Q: What does DFT-PBEsol give for GeSiO4 (P321) (at 3 GPa)?
A: The volume is 15.6 Å³ per atom.

Q: What does DFT-PBE give for Mg2TiGeO6 (R3) (+0.8% biaxial strain in the (0001) plane)?
A: The volume is 10.4 Å³ per atom.

Q: What does PET-MAD-S 1.6+D3(BJ) (machine-learned potential) give for HfZrCl8 (P-1)?
A: The volume is 27.3 Å³ per atom.

Q: What does DFT-PBE give for intermetallic TaAl2 (#225)?
A: The volume is 20.5 Å³ per atom.

Task: estimate the PET-MAD-S 1.6 (machine-learned potential) result for Ta3Nb3C2N4 (Cm) (at 7.5 GPa).
Answer: volume 10.5 Å³ per atom

Task: estimate the DFT-PBEsol result for Ta3VN4O4 (#8) (-3% [010] uniaxial strain).
Answer: volume 12.7 Å³ per atom

Task: estimate the DFT-PBEsol result for Al2CTe (#160) (-2% [1-100] uniaxial strain).
Answer: volume 18.7 Å³ per atom

Q: What does DFT (r2SCAN) give for L10 FeNi (-1% [110] uniaxial strain)?
A: The volume is 11.1 Å³ per atom.
Experimentally, unstrained FeNi (P4/mmm) has a volume of 11.49 Å³/atom (diffraction).

Q: What does DFT-PBEsol give for Sr2ZrTiO6 (P4mm) (at 4 GPa)?
A: The volume is 12.7 Å³ per atom.

Q: What does PET-OMat-S (machine-learned potential) give for CaTiB4C4 (#83)?
A: The volume is 9.4 Å³ per atom.

Task: estimate the rSCAN result for CsCl-type cesium bromide.
Answer: volume 40.3 Å³ per atom

Q: What does DFT-PBEsol give for rock-salt rubidium iodide (#225) (at p = 4.5 GPa)?
A: The volume is 38.6 Å³ per atom.
When RbI (Fm-3m) at ambient pressure is measured, the volume is 49.21 Å³/atom (diffraction).

Q: What does SevenNet-l3i5 (machine-learned potential) give for ScGa3O6 (scandium gallium oxide) (#146)?
A: The volume is 10.5 Å³ per atom.

Task: estimate the PET-OMat-S (machine-learned potential) result for NdGeSi (#74) (under biaxial strain of -3% in the (001) plane) (remark: doubtful: it relaxed to a cell whose proportions differ from the given one's by over 8%).
Answer: volume 21.5 Å³ per atom

Q: What does DFT-PBEsol give for Ge3SiO8 (#5) (under biaxial strain of +2% in the (001) plane)?
A: The volume is 15.1 Å³ per atom.

Task: estimate the SevenNet-0 (machine-learned potential) result for KLiNb2O6 (R32) (at 12 GPa).
Answer: volume 11.6 Å³ per atom

Task: estimate the CHGNet 0.3.0 (machine-learned potential) result for fcc Ir (Fm-3m).
Answer: volume 14.6 Å³ per atom
Experimentally, Ir (Fm-3m) has a volume of 14.15 Å³/atom (diffraction).

Task: estimate the DFT-PBEsol result for ScInO3 (scandium indium oxide) (#194) (under biaxial strain of -1.5% in the (10-10) plane).
Answer: volume 12.6 Å³ per atom

Task: estimate the DFT-PBE result for VSiC2 (#115).
Answer: volume 11.2 Å³ per atom

Q: What does GFN1-xTB (tight binding) give for NbW2MoSe8 (P3m1) (at 4 GPa)?
A: The volume is 17.6 Å³ per atom.

Q: What does PET-OMat-S (machine-learned potential) give for hcp Zn (P63/mmc) (-1% uniaxial strain along [0001]) (remark: doubtful: it relaxed to a cell whose proportions differ from the given one's by over 8%)?
A: The volume is 15.0 Å³ per atom.
When unstrained Zn (P63/mmc) is measured, the volume is 15.21 Å³/atom (diffraction).

Task: estimate the PET-OMAD-S (machine-learned potential) result for AgCu4As3S4 (#6) (at p = 4 GPa).
Answer: volume 17.5 Å³ per atom

Q: What does PBE+U give for FeSnAs2O8 (#12)?
A: The volume is 13.3 Å³ per atom.

Task: estimate the PET-OMAD-S (machine-learned potential) result for Mg2CdZnS4 (magnesium cadmium zinc sulfide) (#99).
Answer: volume 17.7 Å³ per atom